Crystal & Space group & expt. & Theory & Enthalpy of formation [eV atom⁻¹] \\
\hline
monoclinic NbO(PO4) & P21/c & - & r2SCAN & -2.69 \\
BiFeO₄ & I4₁md, tetragonal & - & r2SCAN+U & -1.26 \\
GeO2 & I-42d & GeO2 (phase not stated): formation enthalpy -580 kJ/mol (298 K) & HSE06 & -1.56 \\
GaH₃Rb & P2₁/c, monoclinic & - & r2SCANh & -0.28 \\
B₄F₂₄H₁₆Si₆Ti & R3, rhombohedral & - & r2SCAN+rVV10 & -2.04 \\
N₆Pb₂Sr₇Ta₂ & C2, monoclinic & - & r2SCAN+rVV10 & -1.15 \\
Ag₂BeS₄Sn & I-42m, tetragonal & - & r2SCAN & -0.51 \\
Ni5Ga2C & Cmmm & - & r2SCAN & -0.14 \\
F₆SbTe₂ & P-1, triclinic & - & r2SCAN+rVV10 & -2.01 \\
delafossite CuScO2 & R-3m & - & HSE06 & -2.53 \\
Co₄Fe₃Zn & Im-3m, cubic & - & r2SCAN & -0.12 \\
N₃Sn₂Ti₄ & P-3m1, trigonal & - & r2SCAN & -1.30 \\
AgCd₃GdHg₇Se₈Te₄ & P1, triclinic & - & HSEsol & -0.51 \\
As₃Ba₂Ta & C2/c, monoclinic & - & r2SCAN+rVV10 & -1.09 \\
B₂Fe₃ & P4/mbm, tetragonal & - & r2SCAN & -0.26 \\
orthorhombic O₃SrZr & Pnma, orthorhombic & formation enthalpy -1767.3 kJ/mol (298 K) & r2SCAN & -3.59 \\
TiNbRu2 & Fm-3m & - & r2SCAN & -0.53 \\
PtGa3Te & R-3m & - & r2SCAN+D4 & -0.51 \\
Ni23OsO24 & P-3m1 & - & r2SCAN+U & -1.13 \\
PdRb₂S & Cmcm, orthorhombic & - & HSE06 & -0.82 \\
Cu₄P₈Si & I4₁/a, tetragonal & - & HSE06 & -0.20 \\
Al₂Ba₂GeLi₂Mg₂N₈Si & P1, triclinic & - & r2SCAN & -1.04 \\
Ge₃Se₅ & Pmmn, orthorhombic & - & r2SCAN & -0.21 \\
Bi₂O₃ & Pnma, orthorhombic & Bi2O3 (P21/c): formation enthalpy -577 kJ/mol (298 K) & r2SCAN+rVV10 & -1.30 \\
Ni2In3 & P-3m1 & formation enthalpy -104 kJ/mol (at 298 K) & r2SCAN & -0.22 \\
Mo₂Ni₃Si Laves phase & - & - & r2SCAN & -0.34 \\
Cd₃₀S₁₁Se₂₁Sn & Cm, monoclinic & - & r2SCAN & -0.74 \\
LaO₆ThTiTl & P4/nmm, tetragonal & - & r2SCAN & -3.30 \\
K₁₆Mo₇O₂₉ & Pm, monoclinic & - & r2SCAN & -2.19 \\
Ca₂Se₅Y₂ & R-3m, rhombohedral & - & r2SCAN+rVV10 & -2.21 \\
Hf₆In₃N₄ & P-6m2, hexagonal & - & r2SCAN & -1.15 \\
AuBiO₂ & Immm, orthorhombic & - & r2SCAN & -0.78 \\